Calculated properties

Calculations on Sc₂Cu₉Ga [P4/mmm] with MACE-MPA-0 (machine-learned potential) yield an elastic stiffness coefficient c44 of 52.65 GPa, a νH of 0.371, an aggregate compressional wave velocity VP of 4.599 km/s, an isotropic aggregate VS of 2.083 km/s and a ΘD (elastic) of 290.8 K. With HSE06 hybrid DFT, we obtain for MgCdSe₂ [Cm] a ⟨d⟩ from the Se site to its 4 NNs of 2.619 Å. Calculations on Si₂CN₄ [Aea2] (-0.5% strain applied along the [010] axis) with WC yield a calculated minimum vertical band gap of 4.312 eV. Calculations on MnFe₈Ni₃ [Pmmm] (P = 7.5 GPa) with MEAM (force field) yield a cell volume per atom of 11.2 Å3/atom. When PtS2 (P-3m1) at ambient pressure is measured, the volume is 18.26 Å³/atom (diffraction). Calculations on platinum disulfide [R3̄m] (P = 4 GPa) with HSE06+D3 yield a cell volume per atom of 19.9 Å3/atom. With HSE03, we obtain for Ag₃BiSe₄ [P4̄3m] a D(E) averaged from about 0.2 eV below to about 0.2 eV above EF of 0.328 states/eV per atom. With DFT-LDA, we obtain for NaInAsH [P63mc] an elastic stiffness coefficient c33 of 29.62 GPa, an elastic stiffness coefficient c44 of 19.15 GPa, a νH of 0.234, an aggregate compressional wave velocity VP of 3.671 km/s, an isotropic aggregate VS of 2.163 km/s and a ΘD (elastic) of 262.5 K. With DFT (PBEsol), we obtain for TaZrSe2 [P63/mmc] an elastic stiffness coefficient c33 of 334.3 GPa, an elastic stiffness coefficient c44 of 3.83 GPa and a νH of 0.367.